First-principles data

Q: What does PBEsol+D3(BJ) give for the orthorhombic Cu2InAl3 (110) surface (space group Fmm2, No. 42) (6.5 Å thick film)?
A: The work function is 4.5 eV.

Task: estimate the DFT-PBE result for the cementite-type Pd3P (010) surface (11.1 Å thick film).
Answer: density of states within about 0.2 eV of the Fermi level 0.353 states/eV per atom

Q: What does revPBE give for cubic AlP?
A: The volume is 21 Å³ per atom.

Q: What does DFT-PBEsol give for the neutral germanium vacancy (V(Ge)) in zinc-blende SiGe (space group F-43m, No. 216) (cell size N_atoms = 54)?
A: The computed gap between filled and empty levels is 0.000 eV.

Experimentally, bulk AgCl (Fm-3m) has a smallest direct gap of 5.1 eV (roughly, at an unstated temperature, from the absorption edge).
Q: What does PBE0@PBE give for the (001) surface of rock-salt AgCl (space group Fm-3m) (14.0 Å film)?
A: The computed smallest direct gap is 4.620 eV.

Q: What does DFT-PBE give for PtInGa (space group F-43m)?
A: The volume is 21 Å³ per atom.

Task: estimate the DFT-PBEsol result for In2BAlSb4 (space group Pm).
Answer: density of states within about 0.4 eV of the Fermi level 0.114 states/eV per atom

Q: What does DFT (LDA) give for a 2D slab of monoclinic TiSnSe4 (space group C2/m, No. 12) (1 monolayer)?
A: The work function is 5.9 eV.

Q: What does CHGNet 0.3.0 (machine-learned potential) give for the tetragonal Hf2VRh (110) surface (space group P4/mmm, No. 123) (6.8 Å thick film)?
A: The surface energy is 1.2 J/m².

Task: estimate the DFT-PBE result for the neutral rhodium vacancy (V(Rh)) (site 2 of 2) in monoclinic Rh3IrO8 (space group C2/m, No. 12) (24-site supercell, all Δμ = 0 relative to the elemental phases).
Answer: formation energy 4.5 eV

As measured, the (110) surface of GaP (F-43m) has an ionisation energy of 6.01 eV ((110) face).
Q: What does DFT-PBE give for the (110) surface of zinc-blende GaP (space group F-43m) (5.8 Å film)?
A: The ionization energy is 5.4 eV.

Task: estimate the DFT-r2SCAN result for the neutral aluminum vacancy (V(Al)) (site 2 of 3) in monoclinic Al3PAs2 (space group Cc, No. 9) (cell size N_atoms = 36) (remark: doubtful: the moment doesn't fit the electron count, so bands are partly filled on this k-mesh).
Answer: computed widest gap near the Fermi level 1.277 eV and computed gap between filled and empty levels 0.000 eV